Calculated properties

- MnTiH6 [R-3m]: r²SCAN volume per atom 6.2 A^3/atom
- Ti3GaN [Cmcm]: r²SCAN volume per atom 13.5 A^3/atom
- Nb3Co8Zn [P3m1]: PET-OMat-S (machine-learned potential) volume per atom 12.5 A^3/atom
- TiNb11 [Cmmm], uniaxial [100] strain of -2%: r²SCAN volume per atom 17.9 A^3/atom
- Sc2IrNi2Pt [P-1]: PBEsol volume per atom 14.9 A^3/atom
- Sc3C2 [P-3m1]: r²SCAN volume per atom 16.6 A^3/atom
- Hf3Co6B3Si2Ge [Fmm2]: HISS volume per atom 11.5 A^3/atom
- PbTa5Ge6 [Cmmm]: PBEsol volume per atom 18.6 A^3/atom
- ordered Cd0.75Hg0.25S0.5Se0.5 [R3m]: PBEsol volume per atom 26.7 A^3/atom
- InTe2 [P-3m1], biaxially strained by +1% in the (10-10) plane: r²SCAN volume per atom 31.0 A^3/atom
- selenium [Cmme]: LDA volume per atom 26.5 A^3/atom; vs experiment: Se (P21/c): volume 29.25 Å³/atom (150 K, diffraction)
- Pd5Ag [P4/mmm]: PET-OMAD-S (machine-learned potential) volume per atom 14.9 A^3/atom